DFT results

| Crystal | Space group | Case | Functional | Remark | Result | experiment |
|---|---|---|---|---|---|---|
| ordered Hg0.25Zn0.75S | P3m1, trigonal | (0001) in-plane biaxial strain of +1% | evGW0@r2SCAN | - | theoretical E_gap 2.06 eV | - |
| MgZn2O3 | P-3m1, trigonal | - | MACE-MPA-0 (machine-learned potential) | - | enthalpy of formation -1.90 eV/atom | - |
| Cr13Sn3 | Pm-3m | - | OFR2 | doubtful | magnetic moment 0.38 μ_B/atom | - |
| TaFe2B4 | Immm, orthorhombic | - | PET-OMat-S (machine-learned potential) | without LO-TO splitting | highest-frequency Γ mode without LO–TO splitting 810 cm^-1 | - |
| BaSi7P10 | P1 | +1.6% biaxial strain in the (001) plane | HSE06 | - | a-axis length 6.293 Å; lattice parameter b 8.255 Å; c-axis lattice parameter 8.127 Å; D_calc 2.834 g/cm³; avg. NN distance r_NN 2.297 Å; minimum distance from P to its nearest neighbors 2.191 Å | BaSi7P10 (P1): a = 6.154, b = 8.042, c = 8.14 Å (single crystal, single-crystal X-ray diffraction, on the paper's own axes) |
| 1T-TaS2 | P-3m1 | -2.25% uniaxial strain along [11-20] | r2SCAN+D3(BJ) | - | average transverse strain 0.484 % | - |
| Mo3Cr2 | P4/mmm, tetragonal | - | BEEF-vdW | - | density of electronic states g(E) within roughly 0.2 eV on either side of the Fermi level 0.622 states/eV per atom | - |
| Ga6SbN2As5 | Cm, monoclinic | - | r²SCAN | - | D_calc 5.615 g/cm³; avg. NN distance r_NN 2.286 Å; a-axis length 12.40 Å; lattice parameter b 3.780 Å; c-axis lattice parameter 11.90 Å; β angle of the conventional unit cell 91.88 degrees | - |
| PtCu3 | Pm-3m | +1.5% uniaxial strain along [110] | HSE06 | - | density of electronic states g(E) within roughly 0.2 eV on either side of the Fermi level 0.253 states/eV per atom; strain energy 1.508 meV/atom; tension-positive uniaxial stress 2.356 GPa | - |
| PbSnZnSe3 | Imm2, orthorhombic | - | r²SCAN | - | average volume per atom 25.5 Å3/atom | - |
| rock-salt tantalum monocarbide | Fm-3m, cubic | uniaxial ε_[110] = +1.6%, ε_⊥ = 0 | PBEsol | - | density of electronic states g(E) within roughly 0.2 eV on either side of the Fermi level 0.310 states/eV per atom; average Fermi velocity 9.613 10⁵ m/s; strain energy 5.389 meV/atom; tension-positive uniaxial stress 9.899 GPa | - |
| MnPt14Sn | P4/mmm, tetragonal | - | HSE06 | - | density of electronic states g(E) within roughly 0.4 eV on either side of the Fermi level 0.658 states/eV per atom; spin polarization near the Fermi level -11.21 %; largest atomic spin magnetic moment 4.387 Bohr magnetons | - |